Computed values

r²SCAN gives ordered Hf0.5Zr0.5O2 in No. 59 an average volume per atom of 11.1 Å³/atom.

PET-OMAD-S (machine-learned potential) predicts that PbGe in No. 216 has an average volume per atom of 31.6 Å³/atom.

PBEsol predicts that ordered Sb2SeS0.5Te1.5 in No. 8 (biaxially strained by +4.5% in the (010) plane) has a maximum first-shell S–neighbour separation r_max of 2.567 Å and a strain component in the direction normal to (010) of -1.828 %.

optB88-vdW+U gives AgAlOSe in No. 160 an average DOS within approximately ±0.2 eV of the Fermi level of 0.299 states/eV per atom and a mean carrier speed at the Fermi energy of 7.937 10⁵ m/s.

r²SCAN predicts that Co2Al5 in No. 194 (biaxially strained by -1.5% in the (0001) plane) has a unit-cell parameter a of 7.491 Å, a unit-cell parameter c of 7.570 Å, a density of 4.564 g cm⁻³, a mean distance to the closest neighbouring atom of 2.342 Å, a min. Co–1NN distance of 2.302 Å and a maximum first-shell Co–neighbour separation r_max of 2.834 Å. When unstrained Co2Al5 (D8_11, P63/mmc) is measured, a = 7.656, c = 7.593 Å. When unstrained Co2Al5 (P63/mmc) is measured, the density is 4.329 g/cm³ (X-ray).

PBE predicts that HfO2 in Pa-3 has an average volume per atom of 11.7 Å³/atom. As measured, HfO2 (P21/c) has a volume of 11.53 Å³/atom (diffraction).

PBEsol predicts that In3Ga2AlN6 in No. 8 has an orientationally averaged effective hole mass (harmonic average) of 0.280 m_e.

PBE gives ScInGaN3 in P-3m1 a θD^el of 564.5 K.